First-principles data

trigonal BaRuPtO6(11-20) surface (P312, No. 149), slab thickness = 5.3 Å by HSE06 (remark: doubtful: it includes the strain energy of another functional's geometry) → specific surface energy 0.59 J/m^2
tetragonal MgZr3N4 (I4/mmm, No. 139) by PBEsol → lowest zone-center optical phonon frequency (negative if imaginary) 198.1 cm-1
orthorhombic MoReS2Te2(110) surface (Imm2, No. 44), slab thickness = 15.0 Å by vdW-DF-cx (remark: doubtful) → E_vac − EF 4.66 eV
tetragonal Zr2Co (I4/mcm, No. 140) by MACE-MPA-0 (machine-learned potential) → V/N 18.5 Å3/atom [lab value: volume 18.62 Å³/atom (diffraction)]
TiRhPtAu (I-4m2), Li substituting for Au, 1 in 8 by HSE06 → energy of substitution -0.54 eV
Cs4RuO4 (I4/m) by r2SCAN (remark: not the ground state) → theoretical band gap Eg 0.65 eV
Sc3Pt4In (R-3m), (10-10) surface, 4.0 Å film by r2SCAN+SOC → E_vac − EF 3.53 eV
LaYAgZn (F-43m), Ni substituting for Ag, 1 in 8 by BEEF-vdW → density of states within about 0.4 eV of the Fermi energy 1.028 states/eV per atom
trigonal Hf2VC3(10-10) surface (P-3m1, No. 164), slab thickness = 10.9 Å by PBEsol → density of states within about 0.2 eV of the Fermi energy 0.519 states/eV per atom
Re2SSeTe2 (P-1) by r2SCAN (remark: doubtful: it includes the strain energy of another functional's geometry) → ΔHf -0.36 eV atom⁻¹
WRuCu2Al6 (Amm2) by SOGGA → density of states within about 0.2 eV of the Fermi energy 0.459 states/eV per atom
Cu3AsTe4 (Pmn21), (110) surface, 10.9 Å film by r2SCAN → specific surface energy 0.30 J/m^2
cubic LaCrF6 (Fm-3m, No. 225) by optB86b-vdW+U+SOC → maximum local spin moment 2.933 μ_B, maximum on-site orbital magnetic moment (absolute value) 0.045 μ_B
ζ′-Au5Sn, Mn substituting for Au (next to 9 Au and 3 Sn), 1 of 20 replaced by r2SCAN → spin polarization ratio near the Fermi energy -10.70 %, maximum local spin moment 4.438 μ_B
monoclinic Zn4Ga (C2/m, No. 12) by PBEsol → V/N 14.9 Å3/atom
tetragonal Y5NiAu4(101) surface (P4/mmm, No. 123), slab thickness = 10.3 Å by AM05 (remark: doubtful: it includes the strain energy of another functional's geometry) → specific surface energy 1.48 J/m^2
monoclinic Sn3Si2GeN8 (Cm, No. 8) by PBEsol → empirical-model Hv 18.22 GPa, longitudinal sound speed in the polycrystalline material 7.647 km s⁻¹, vt (polycrystal) 4.330 km s⁻¹, Debye temperature derived from elastic moduli 644.5 K
tetragonal Ga5As2Sb3 (I-4m2, No. 119) by PBEsol → V/N 26.1 Å3/atom
orthorhombic V2Mo2Ge3Si5 (Amm2, No. 38), Hf substituting for vanadium (next to 3 Ge and 7 Si), 1 of 6 replaced by HSE06 → energy of substitution 0.60 eV
tetragonal HfTaN (P4/nmm, No. 129) by r2SCAN (remark: doubtful) → cell length c 7.734 angstrom
B-Nb2O5 (C2/c, No. 15) by r2SCANh → theoretical max. energy gap near EF 3.919 eV, theoretical E_LUMO − E_HOMO 3.919 eV [lab value: Nb2O5 (phase not stated): band gap 3.4 eV (n-type)]
rhombohedral Ba4SSe3(11-20) surface (R-3m, No. 166), slab thickness = 11.5 Å by r2SCAN+D4 → CBM depth below vacuum 1.98 eV
monoclinic Na2UO3(010) surface (C2/m, No. 12), slab thickness = 15.3 Å by vdW-DF2 (remark: doubtful: it includes the strain energy of another functional's geometry) → specific surface energy 1.15 J/m^2
tetragonal Ti2V2GeSi (P4mm, No. 99), neutral Ge vacancy, 24 atoms per supercell, pure elements as reference by r2SCAN → ΔEf 4.05 eV